Calculated properties

- Zn₃N₂ (trizinc dinitride) (space group P6₃/mmc): MACE-MPA-0 (machine-learned potential) formation energy 0.08 eV/atom; vs observed: Zn3N2 (cubic D5_3 type, Ia-3): formation enthalpy -22.2 kJ/mol (298 K)
- FeCuZn6 (space group P4/mmm): HSE06 (remark: not the ground state) volume 13.9 Å³/atom
- HfCu₄Au (space group F4̄3m): MACE-MPA-0 (machine-learned potential) volume 13.9 Å³/atom
- La₃YO (space group Pm3̄m), at 0.5 GPa: HSE06 volume 27.8 Å³/atom
- SrCd₂PbTeSe₃ (space group Pm): GW (G0W0@HSE06) calculated smallest direct gap 2.474 eV
- ordered Ta₂CSi₀.₅Ge₀.₅ (space group P6̄m2): PET-OMat-S (machine-learned potential) elastic constant C44 158.6 GPa, Poisson's ratio (Hill average) 0.274, longitudinal speed of sound in a polycrystal 5.338 km/s, transverse speed of sound in a polycrystal 2.977 km/s, elastic Debye temperature 408.9 K
- LaRhSi (space group P4/nmm): vdW-DF-cx (remark: doubtful: it relaxed to a cell whose proportions differ from the given one's by over 8%) volume 20.6 Å³/atom
- Mo₂Co₃Cu (space group P6̄m2): PBEsol (remark: doubtful: two programs disagree under PBEsol) net magnetic moment 0.09 μB/atom
- TiHf2NbC4 (space group Pmm2): LDA density of states within about 0.2 eV of the Fermi level 0.239 states/eV per atom
- ordered CsK₀.₅Rb₀.₅AuP (space group Pm), at 8 GPa: HSE06 (remark: without LO-TO splitting) highest zone-center phonon frequency 358 cm-1
- Ca₂ZnGa₃Al₄ (space group P4̄m2): PET-OMAD-S (machine-learned potential) bulk modulus 58 GPa
- Ga2AlPAs2 (space group P3m1), +1.5% biaxial strain in the (0001) plane, other dimensions held: r2SCAN mean distance to the nearest neighbour 2.431 Å, shortest distance from Ga to its first shell of neighbours 2.385 Å, longest distance from Ga to its first shell of neighbours 2.465 Å
- TaSi₅C₆ (space group P3m1): HSE06 density of states within about 0.4 eV of the Fermi level 0.130 states/eV per atom
- ZrNbAl₂Ga₂ (space group Imm2): PBEsol bulk modulus 136 GPa
- K3NaC4N4 (space group Fmm2): r2SCAN (remark: doubtful: the cell and its end members may not have kept one structure) energy of mixing from NaCN and KCN in the Pmmn structure 8.900 meV/atom
- Si₂Te₃ (silicon sesquitelluride) (space group P3̄1m): rVV10 bulk modulus 32 GPa
- HfNbO4 (space group I-4m2): PBEsol resistivity times mean free path, ρλ (along c) 112.4 10⁻¹⁶ Ω m², shear modulus (Hill average) 28.62 GPa, Young's modulus (Hill average) 81.49 GPa, elastic constant C11 303.4 GPa, elastic constant C12 191.3 GPa, elastic constant C13 156.5 GPa
- MnSn2 (space group P4/mmm): r2SCAN (remark: not the ground state) density of states within about 0.2 eV of the Fermi level 0.494 states/eV per atom, mean Fermi velocity 7.528 10⁵ m/s, spin polarisation near the Fermi level -15.28 %, largest spin moment on one atom 3.994 μB; vs observed: MnSn2 (tetragonal, I4/mcm): ordered moment 2.33 μB (for Mn, 4.2 K)
- BaTeF₆ (space group Fm3̄m): SevenNet-0 (machine-learned potential) (remark: without LO-TO splitting) highest zone-center phonon frequency 507 cm-1
- ZnCd₂Al₃Bi₃Te₃ (space group Cm): HSE06 volume 32.5 Å³/atom
- Rh₃Cd₂Sb (space group P3̄m1): HSE12s+SOC density of states within about 0.2 eV of the Fermi level 0.463 states/eV per atom
- HfAg₅ (space group P4/mmm): vdW-DF3-opt1 volume 17.4 Å³/atom
- In₄AlGaAs₄Sb₂ (space group P1): PBEsol formation energy -0.18 eV/atom
- Na₃LuF₆ (space group R3): WC volume 14.7 Å³/atom
- Pb2HgS2Se (space group P-3m1): r2SCAN mean electron effective mass 0.21 m_e
- CaLaPdZn (space group Amm2): MACE-MPA-0 (machine-learned potential) shear modulus (Hill average) 18.20 GPa, Young's modulus (Hill average) 48.11 GPa, Poisson's ratio (Hill average) 0.322, longitudinal speed of sound in a polycrystal 3.513 km/s, transverse speed of sound in a polycrystal 1.801 km/s, elastic Debye temperature 202.8 K
- VRuPtAu (space group Pmmm), +3% biaxial strain in the (100) plane: SOGGA density of states within about 0.2 eV of the Fermi level 0.973 states/eV per atom, mean Fermi velocity 2.717 10⁵ m/s, spin polarisation near the Fermi level 46.99 %, largest spin moment on one atom 0.783 μB, energy relative to the unstrained cell 24.52 meV/atom, mean in-plane stress, positive in tension 8.732 GPa
- orthorhombic WSnO₄, +1.5% biaxial strain in the (001) plane: r2SCAN (remark: without LO-TO splitting) highest zone-center phonon frequency 971 cm-1; vs observed: unstrained WSnO4 (Pnna): highest zone-centre phonon 778 cm⁻¹ (powder, micro-Raman spectroscopy)
- Re₃FeB₄ (space group Pm): HSE06 net magnetic moment 0.42 μB/atom
- Cd5SSe4 (space group R3m): SCAN (remark: doubtful: it includes the strain energy of another functional's geometry) formation energy -0.70 eV/atom
- ZrMoS₄ (space group Pm), +1.5% biaxial strain in the (001) plane: TASK density of states within about 0.2 eV of the Fermi level 0.509 states/eV per atom
- Sn₃SeS₂ (space group C2/m): HSE06 calculated band gap 0.00 eV